ordered NaCl0.5Br0.5 (space group R-3m, #166) was studied in LDA, where its volume equals 22.3 Å³ per atom.
Within PBE+D3(BJ), ZnGeO3 (space group C2/c, #15) is found to have a calculated band-gap energy of 2.09 eV.
Within r2SCANh, anatase TiO2 (space group I41/amd) is found to have a calculated band-gap energy of 3.38 eV. Experiment gives TiO2 (I41/amd) a band gap of 3.2 eV (anatase).
ordered Ta0.75Nb0.25Co2 (space group R3m, #160) (spins antiparallel between neighbouring (11-20) planes) was studied in GGA-PBE, where its density ρ equals 12.13 g/cc and its mean distance to the closest neighbouring atom equals 2.500 Å.
Within GGA-PBE, Ba3HfZrSnO9 (space group Amm2) is found to have a density ρ of 7.040 g/cc, a mean distance to the closest neighbouring atom of 2.267 Å, a lattice constant a of 4.217 Å, a unit-cell edge length b of 5.935 Å, a unit-cell parameter c of 17.80 Å and a mean bond length between the Hf site and its 6 nearest neighbours of 2.104 Å.
Within GGA-PBE, BAl2PAs2 (space group Imm2, #44) (remark: without LO-TO splitting) is found to have a highest optical phonon frequency at Γ of 600 cm^-1.
W3Sb7 (space group Im-3m, #229) was studied in LDA, where its density of states within about 0.4 eV of the Fermi energy equals 0.798 states/eV per atom.
Ag7CuNi4Sn4 (space group Pm) was studied in r²SCAN, where its density of states within about 0.4 eV of the Fermi energy equals 0.415 states/eV per atom.
ordered Sn0.5Ge0.5Pb2 (space group P3m1, #156) was studied in PET-MAD-S 1.6 (machine-learned potential), where its formation energy from the elements equals 0.19 eV per atom.
Within RPBE, cubic BaSnO3 (space group Pm-3m, #221) is found to have a calculated minimum vertical band gap of 0.975 eV. Experimentally, it has a smallest direct gap of 3.57 eV (cubic perovskite, single crystal, 300 K, STEM-EELS).
A15 V3Ga (under uniaxial strain of +2.25% in the [001] direction, other dimensions fixed) was studied in GGA-PBE, where its density of states within about 0.2 eV of the Fermi energy equals 1.896 states/eV per atom, its energy relative to the unstrained structure equals 4.906 meV/atom and its applied uniaxial stress (σ > 0 for tension) equals 4.724 GPa.
Within HSEsol, Mg3S2Se (space group P3m1, #156) is found to have a calculated band-gap energy of 3.79 eV.